First-principles data

With r²SCAN, we obtain for Fe3SnGe (R-3m) a largest atom-resolved magnetic moment of 2.57 μB, a μ$_{0M}$ of 1.09 T, a magnitude of the spin polarisation of the Fermi-level density of states of 17 % and an energy of the lowest non-ferromagnetic order relative to the ferromagnetic state of 6 meV per magnetic atom.
Calculations on La$_{3}$Cu$_{2}$ (R$\bar{3}$, No. 148) with r²SCAN (remark: the magnetic order is undecided) yield a largest atom-resolved magnetic moment of 0.11 μB, a μ$_{0M}$ of 0.06 T and a magnitude of the spin polarisation of the Fermi-level density of states of 2 %.
With r²SCAN, we obtain for Mn$_{5}$Co$_{6}$Al (P$\bar{3}$m1, No. 164) (remark: the magnetic order is undecided) a largest atom-resolved magnetic moment of 2.97 μB, a μ$_{0M}$ of 1.70 T, a magnitude of the spin polarisation of the Fermi-level density of states of 97 % and an energy of the lowest non-ferromagnetic order relative to the ferromagnetic state of 3 meV per magnetic atom.
With r²SCAN, we obtain for ScMn2Al5 (I4/mmm) a largest atom-resolved magnetic moment of 3.09 μB, a μ$_{0M}$ of 0.00 T, a magnitude of the spin polarisation of the Fermi-level density of states of 0.00 % and an energy of the lowest non-ferromagnetic order relative to the ferromagnetic state of -12 meV per magnetic atom.
Calculations on γ-trititanium pentoxide (C2/c, No. 15) with r²SCAN+U (remark: the magnetic order is undecided) yield a largest atom-resolved magnetic moment of 0.61 μB, a μ$_{0M}$ of 0.27 T and an energy of the lowest non-ferromagnetic order relative to the ferromagnetic state of 1 meV per magnetic atom.
Calculations on rhombohedral manganese bismuth selenide with r²SCAN+rVV10 (remark: the magnetic order is undecided) yield a largest atom-resolved magnetic moment of 4.45 μB, a μ$_{0M}$ of 0.31 T and an energy of the lowest non-ferromagnetic order relative to the ferromagnetic state of -1 meV per magnetic atom. As measured, Bi2MnSe4 (C2/m) has an ordered moment of 3.45 μB (single crystal, for Mn, 4.2 K, single-crystal neutron diffraction).
Calculations on CoNiAs (Amm2, No. 38) with r²SCAN yield a largest atom-resolved magnetic moment of 1.39 μB, a μ$_{0M}$ of 0.00 T, a magnitude of the spin polarisation of the Fermi-level density of states of 0.00 % and an energy of the lowest non-ferromagnetic order relative to the ferromagnetic state of -96 meV per magnetic atom.
Calculations on Ag$_{8}$Sn$_{3}$VTe$_{4}$S$_{8}$ (Fmm2, No. 42) with r²SCAN+rVV10 yield a largest atom-resolved magnetic moment of 1.00 μB, a μ$_{0M}$ of 0.00 T and an energy of the lowest non-ferromagnetic order relative to the ferromagnetic state of -10 meV per magnetic atom.
Calculations on ZnMnCr$_{4}$S$_{8}$ (F$\bar{4}$3m, No. 216) with r²SCAN yield a largest atom-resolved magnetic moment of 4.07 μB, a μ$_{0M}$ of 0.32 T and an energy of the lowest non-ferromagnetic order relative to the ferromagnetic state of -3 meV per magnetic atom.
Calculations on DyCoGa (Pnma) with r²SCAN (remark: 4f moments left out) yield a largest atom-resolved magnetic moment of 1.42 μB, a μ$_{0M}$ of 0.00 T, a magnitude of the spin polarisation of the Fermi-level density of states of 0.00 % and an energy of the lowest non-ferromagnetic order relative to the ferromagnetic state of -93 meV per magnetic atom.
Calculations on Ca$_{16}$Mg$_{7}$MnBi$_{16}$ (P1, No. 1) with r²SCAN+rVV10 (remark: the magnetic order is undecided) yield a largest atom-resolved magnetic moment of 4.34 μB, a μ$_{0M}$ of 0.00 T and an energy of the lowest non-ferromagnetic order relative to the ferromagnetic state of -1 meV per magnetic atom.
With r²SCANh, we obtain for In$_{2}$V$_{2}$O$_{7}$ (C2/m, No. 12) a largest atom-resolved magnetic moment of 0.79 μB and a μ$_{0M}$ of 0.16 T.